First-principles data

Ca3In2Cl8 (C2/m, no. 12) was studied in r²SCAN+U, scaled to measurement, where its Mn²⁺ luminescence energy from r2SCAN+U equals 1.95 eV. In the lab, InN (P63mc) shows a volume of 15.39 Å³/atom (diffraction). zinc-blende InN was studied in r2SCAN meta-GGA, where its average volume per atom equals 15.6 Å³/atom. AuZr7O16 (P1, no. 1) was studied in r2SCAN meta-GGA, where its formation energy equals -3.21 eV/atom. Within r²SCAN+U (on a learned potential's structures, which DFT didn't relax again where its forces were small, with any size correction from that potential's own relaxations), CuGa2O4 (I41/amd, no. 141) (ion: O, by: vacancy, directions: 3) is found to have a migration barrier Em for 3D O diffusion by the vacancy mechanism of 0.71 eV. Within G0W0 from r²SCAN (with r²SCAN's spin-orbit coupling added), Zn3BeO4 (I-42m, no. 121) is found to have a minimum vertical band gap from one-shot GW with spin-orbit coupling of 3.99 eV and a calculated energy difference between the lowest direct and fundamental quasiparticle gaps (G₀W₀ including spin–orbit coupling) of 0.00 eV. Experimentally, MnWO4 (P2/c) has an ordered moment of 4.6 μB (for Mn, at a low temperature, by neutron powder diffraction, on a polycrystal). Within r²SCAN+rVV10, MnWO4 (P2/c) is found to have a maximum atomic magnetic moment μ_max of 4.06 μ_B, a Js of 0.00 T and an energy of the lowest non-ferromagnetic order relative to the ferromagnetic state of -25 meV per magnetic atom. A (100)-oriented surface of RhGe32Si31 (P-43m, no. 215) was studied in r2SCAN meta-GGA, where its surface energy σ equals 1.26 J/m². Zr2CuGeSi3 (Cmcm, no. 63) was studied in r2SCAN meta-GGA, where its total magnetic moment per atom equals 0.00 μB per atom.